Within PBEsol, Mg3Ga2O6 in R3m (-2.4% biaxial strain in the (0001) plane) is found to have a static dielectric constant of 10.

BeZnTe2 in P-4m2 was studied in PBEsol, where its static dielectric constant equals 10.

Within PBEsol, LaLuO3 in R-3 is found to have a static dielectric constant of 19. Measurements on LaLuO3 (perovskite, Pnma) find a static permittivity of 22 (single crystal).

Ba2GaTaO6 in Fm-3m was studied in PBEsol, where its static dielectric constant equals 27.

KLi2VO4 in I-42m was studied in PBEsol, where its static dielectric constant equals 8.

Cs3AuBr2 in Immm was studied in PBEsol, where its static dielectric constant equals 6.

Within PBEsol, Lu2BiAsO8 in C2 ((001) biaxial strain, ε = -2.4%) is found to have a static dielectric constant of 18.

Within PBEsol, CsRbOsO2F4 in Cm (remark: doubtful) is found to have a static dielectric constant of 10.

Within r2SCAN, RbGeO6I in P312 is found to have a static dielectric constant of 7.

MgSnO2 in I4mm was studied in r2SCAN, where its static dielectric constant equals 8.

Within PBEsol, CsBrF6 in R-3m is found to have a static dielectric constant of 7.

BaP2O6 in P-31m was studied in PBEsol, where its static dielectric constant equals 11.

Within PBEsol, BeMg3S4 in Cm is found to have a static dielectric constant of 7.

Within PBEsol, wurtz-stannite MgCu2SiSe4 (remark: doubtful) is found to have a static dielectric constant of 10.

Within r2SCAN, BaPbZnO2Br2 in Cm is found to have a static dielectric constant of 16.

AlP in P42/mnm was studied in r²SCAN+D3(BJ), where its static dielectric constant equals 9. In the lab, AlP (F-43m) shows a static permittivity of 9.8 (compilation).